- ordered Mg₀.₂Cd₀.₈Se (space group I4̄m2, tetragonal): vdW-DF-cx average volume per atom 28.4 Å3/atom
- Ru₃NdSi₂ (space group P6/mmm, hexagonal): GGA-PBE average volume per atom 16.8 Å3/atom
- TiZrBa₂O₆ (space group Fm3̄m, cubic), at a pressure of 20 GPa: SevenNet-l3i5 (machine-learned potential) average volume per atom 12.8 Å3/atom
- PdRb₂C₂ (space group P3̄m1, trigonal): PET-OMat-S+D3(BJ) (machine-learned potential) average volume per atom 26.2 Å3/atom [experiment: volume 26.30 Å³/atom (diffraction)]
- ZnCoCs₆Cl₁₀ (space group I4̄2m, tetragonal), ε_[110] = -0.8%, uniaxial: GGA-PBEsol average volume per atom 32.9 Å3/atom
- TiZrMg₂O₆ (space group I4/m, tetragonal): MACE-MPA-0 (machine-learned potential) average volume per atom 11.8 Å3/atom
- bismuth pentafluoride (space group I4/m, tetragonal): PET-OMat-S+D3(BJ) (machine-learned potential) average volume per atom 15.7 Å3/atom [experiment: volume 15.26 Å³/atom (diffraction)]
- hafnium(IV) nitride (space group Fd3̄m, cubic): PET-MAD-S 1.6+D3(BJ) (machine-learned potential) average volume per atom 13.0 Å3/atom [experiment: Hf3N4 (I-43d): volume 10.75 Å³/atom (diffraction)]
- ordered GeS₀.₅Te₀.₅ (space group P4/nmm, tetragonal), at a pressure of 3 GPa: DFT-LDA average volume per atom 21.3 Å3/atom
- trigonal selenium (space group P3₂21, trigonal), (112̄0) plane strained biaxially by +2.4%: PBE+D3 average volume per atom 26.2 Å3/atom [experiment: unstrained Se (P3221): volume 27.10 Å³/atom (diffraction)]
- MgPb2S2Se (space group Immm), -3.6% biaxial strain in the (001) plane: revPBE average volume per atom 24.4 Å3/atom
- SnGe₂O₆ (space group C2, monoclinic), (010) plane strained biaxially by -1%: TPSS average volume per atom 15.5 Å3/atom